Simulation summary

When NaCaSbO4 [Pbcn] is calculated with r²SCAN, the bulk elastic modulus is 99 GPa.

We ran HSE06 on CuLiTe₂Zn [P3m1] and found that its ΔE_f is -0.59 eV/atom.

We ran r²SCAN on the (100) surface of KBaScWO6 [F-43m] and found that its VBM depth below vacuum is 4.34 eV.

When MgCoNi12Si11 [Pmm2] is calculated with r²SCAN, the ΔE_f is -0.37 eV/atom.

We ran r²SCAN+rVV10 on HfRb₂Te₃ [P2₁/c] (temperature: 300) and found that its lattice thermal conductivity along [001] at 300 K obtained by solving the BTE with r2SCAN force constants is 0.58 W m-1 K-1.

When Al₂B₇C₈N₃ [Amm2] is calculated with r²SCAN, the calculated band gap E_g is 0.92 eV.

We ran r²SCAN on an interstitial H atom (Hᵢ) in B₄CoW₄ [C2/m] and found that its total magnetic moment of the cell with one extra H atom relative to the pristine cell is 0.00 Bohr magnetons.

When Th4TiN5 [Pmmn] is calculated with r²SCAN, the ρ is 10.96 g/cc, the decomposition energy (negative if stable) is 74 meV per atom, the cohesive energy E_c is 6.94 eV/atom and the DOS(E_F) is 0.38 per eV per atom.

We ran HSE06 on Cu₂MgSiTe₄ [Pmn2₁] and found that its calculated band gap E_g is 1.56 eV.

When Nb2O5 [P21/c] is calculated with r²SCAN, the bulk elastic modulus is 132 GPa.

We ran MS2 on HfCu2Si2 [I4/mmm] and found that its ΔE_f is -0.30 eV/atom.

When Al₃CuPr [I4mm] is calculated with r²SCAN, the cell volume per atom is 19.1 Å3/atom.

We ran r²SCAN on C₄Hf₂Pb₃Zr₄(0001) surface [P6̄m2] and found that its surface energy γ is 0.28 J/m^2.

We ran r²SCAN on a neutral missing Cu atom (V_Cu) in Al₄Cu₅Ni [R3̄m] (Cu-rich) and found that its E_f is 0.32 eV.

We ran r²SCAN on BiKNa₁₁Nb₃O₁₆ [Cm] and found that its G is 38 GPa and its Young's modulus E is 95 GPa.

We ran HSE06 on Ba₄O₁₉Sb₆ [I23] and found that its calculated band gap E_g is 2.78 eV.

We ran r²SCAN+U on MnTi2O6 [C2/m] and found that its G is 75 GPa and its Young's modulus E is 198 GPa.

When CoSn(0001) surface [P6/mmm] (slab: large) is calculated with r²SCAN, the energy of hydrogen adsorption with the regularized-restored SCAN (r²SCAN) functional is -1.00 eV, the energy of sulfur adsorption with the regularized-restored SCAN (r²SCAN) functional is -1.98 eV and the difference in adsorption energies (H minus S) at the r²SCAN level is 0.97 eV.

When In₂Mg₂Se₅ [R3m] is calculated with HSE06, the calculated direct gap E_g^dir is 1.33 eV.

We ran r²SCAN on O₁₂Pt₂Ru₃Zn [P4̄2₁m] and found that its cell volume per atom is 10.7 Å3/atom.

We ran r²SCAN on a neutral missing Te atom (V_Te) in Li₂Mg₂SiSr₂Te₃ [Pm] and found that its vacancy-induced Δμ_tot is 0.00 Bohr magnetons.

We ran r²SCAN+rVV10 on F₃K₃NbO₃Tl [R3c] and found that its bulk elastic modulus is 35 GPa.

We ran r²SCAN on NaHf2TaN4 [P63/mmc] (remark: with most of the surface rearranged) and found that its average surface energy γ_avg of the Wulff particle is 1.59 J/m^2, its fractional area of the dominant set of symmetry-equivalent faces on the Wulff polyhedron is 52 %, its Wulff shape flatness is 1.66, its elongation of the equilibrium morphology is 1, its sphericity Ψ of the equilibrium particle shape is 0.90 and its energy of formation of a 5 nm nanocrystal is -1.397 eV/atom.

Measurements on PdZn (P4/mmm) find a volume of 14.06 Å³/atom (diffraction). When B2 PdZn [Pm-3m] is calculated with r²SCAN, the cell volume per atom is 13.9 Å3/atom.

We ran r²SCAN on an interstitial Ag atom (Agᵢ) in GeMg₁₀Te₁₂ [P3] and found that its total magnetic moment of the cell with one extra Ag atom relative to the pristine cell is 0.96 Bohr magnetons.

When Bi₂O₂Te(001) surface [I4/mmm] is calculated with r²SCAN+rVV10 (remark: may be polar), the surface energy γ is 1.17 J/m^2.

We ran r²SCAN+rVV10 on the (010) surface of W2Re3O2N8H5 [Cm] and found that its VBM depth below vacuum is 4.40 eV.

We ran a fit to the RPA's screening (on r²SCAN's bands) on fergusonite LuNbO4 [C2/c] and found that its range-separation parameter μ is 1.49 Å⁻¹.

We ran r²SCAN on the (201) surface of PdRuO4 [Cmmm] and found that its work function Φ is 6.19 eV.

When Ba₇O₂₄Ta₈ [P3̄m1] is calculated with r²SCAN, the bulk elastic modulus is 159 GPa.

We ran DD-r²SCANH with spin-orbit coupling on H₂OZn [P2₁] and found that its smallest vertical gap relative to the band gap E_g, both from DD-r2SCANH is 0.00 eV.

When BaNi₂O₆Sr [P6̄m2] is calculated with r²SCAN+rVV10, the ΔE_f is -2.00 eV/atom.